| compound | space group | system | experiment | method | remark | result |
|---|---|---|---|---|---|---|
| Zn12Ge5O21(SO3) | P1 | (001) surface | - | r2SCAN | - | γ_surf 0.96 J/m^2 |
| ZrFe6Ge6 | P6/mmm | - | ordered moment 1.96 μB (for Fe, 2 K, powder neutron diffraction) | r2SCAN | - | highest magnetic moment on any atom 2.54 μ_B; volume magnetization μ0M 0.00 T; magnitude of the spin polarisation P at the Fermi energy 0.00 %; energy change from FM to the most stable non-FM ordering -33 meV per magnetic atom |
| Si8Se7S | P-1 | - | - | r2SCAN+D4 | - | crystal density 3.87 g/cc; energy above the lowest-energy combination of other phases 405 meV/atom |
| antiperovskite Co3InN | - | (310) surface | - | r2SCAN | - | work function 4.28 eV |
| Ir3Ge | I4/mcm | - | - | r2SCAN | - | formation enthalpy -0.10 eV atom⁻¹ |
| LuTa3O9 | P21 | - | - | r2SCAN | - | net magnetization 0.00 μ_B/atom |
| Zr2O | P312 | - | - | r2SCAN+rVV10 | - | formation enthalpy -2.01 eV atom⁻¹ |
| YZnGa | P63/mmc | - | - | r2SCAN | - | degree of elongation of the equilibrium particle shape 1; equilibrium crystal shape (ECS) flatness 1.27; area-averaged γ of the equilibrium crystal shape (ECS) 1.18 J/m^2; E_form (5 nm NP) -0.456 eV atom⁻¹; sphericity of the equilibrium crystal shape 0.90 |
| orthorhombic Y3Ge5 | - | (031) surface | - | RPBE | on the first side of (031), next to Ge and Y | RPBE activation energy for H2 dissociation from the gas phase 0.356 eV; RPBE energy barrier for H2 dissociation from the molecularly adsorbed state 0.44 eV; H2 dissociation TS energy (RPBE) 0.36 eV; RPBE dissociative adsorption energy of H2 (adjacent fragments) 0.14 eV |
| Ca5Ge3O11 | P-1 | (01-1) surface | - | HSE06, as a correction to r2SCAN | - | electron affinity (EA) from the HSE06 hybrid functional 1.41 eV; E_vac − E_VBM (HSE06) 6.60 eV |
| orthorhombic MnCoGe | - | (210) surface | - | r2SCAN | - | γ_surf 1.63 J/m^2 |
| rutile FeF2 | - | - | density 4.28 g/cm³ (rutile), cohesive energy 4.29 eV per atom (heats of formation) | r2SCAN | - | crystal density 4.33 g/cc; cohesive energy 4.51 eV atom⁻¹ |
| matlockite-type NdOCl | - | (001) surface | - | r2SCAN+rVV10 | 4f levels left out | ionization energy 7.51 eV |
| KAg6Se4 | I4/mmm | - | - | r2SCAN | - | cell volume per atom 23.3 Å³/atom |
| Al4SiC4 | Pnma | - | - | r2SCAN | no self-trapped carrier was found | self-trapping energy of the hole polaron 0.00 eV |
| La7Ga16ZrO36 | P1 | - | - | r2SCAN | - | cell volume per atom 12.9 Å³/atom |
| MgZnSnO4 | P4122 | (001) surface | - | r2SCAN | may be polar | γ_surf 1.82 J/m^2 |
| columbite-type MgV2O6 | - | - | - | HSE06 | - | calculated Eg (direct) 3.78 eV; crystal density 4.09 g/cc; energy above the lowest-energy combination of other phases 76 meV/atom |
| Zn2TeS | I-42d | - | - | HSE06 | - | calculated Eg (direct) 2.57 eV |
| HfNb2C2 | Immm | boron at an interstitial site (B_i) | - | r2SCAN | - | E_bind (single B interstitial) 1.07 eV; volume occupied by a single inserted B atom 1.1 Å³; total magnetic moment of the cell with one extra B atom relative to the pristine cell 0.00 μ_B |
| Sr2MnSbO6 | I4/m | neutral vacant manganese site (Va_Mn), μ_Mn at the Mn-rich limit | - | r2SCAN+U | - | defect formation energy 7.17 eV |
| Ti5NbO12 | C2/m | - | - | r2SCAN | - | B0 226 GPa |
| Mg5Te4Se | P3m1 | - | - | r2SCAN+rVV10 | - | crystal density 3.71 g/cc; energy above the lowest-energy combination of other phases 19 meV/atom; cohesive energy 3.28 eV atom⁻¹ |
| Ag2BeGeSe4 | I-4 | - | - | HSE06 | - | calculated Eg (direct) 1.73 eV; calculated band gap with SOC 1.67 eV |
| Ca(N3)2 | Fddd | - | - | HSE06 | - | net magnetization 0.00 μ_B/atom |
| Sc4CoGe8 | Pmm2 | - | - | PBEsol | - | B0 94 GPa |
| YBiRu2O7 | Imma | (100) surface | - | RPBE | relaxed again into space group I2_12_12_1 | DFT-RPBE adsorption energy E_ads of H -1.137 eV |
| orthorhombic NiGe | - | - | - | r2SCAN | another defect is cheaper | energy cost of the most favourable interchange of two atoms of different species 2.62 eV |
| FeCo2Sn3 | Pmma | - | - | r2SCAN | - | crystal density 8.37 g/cc; energy above the lowest-energy combination of other phases 141 meV/atom; cohesive energy 3.92 eV atom⁻¹; total DOS at the Fermi energy 0.53 per eV per atom |
| PrFeSi2 | Cmcm | - | - | r2SCAN | 4f moments left out | net magnetization 0.00 μ_B/atom |
| Ni2PtGa | P4/mmm | (221) surface | - | r2SCAN | - | work function 4.67 eV |
| Cu2InGaTe4 | I-4 | - | Cu2InGaTe4 (alloy, I-42d): band gap 1.27 eV (film, optical absorption) | HSE06 | - | calculated E_gap 1.22 eV |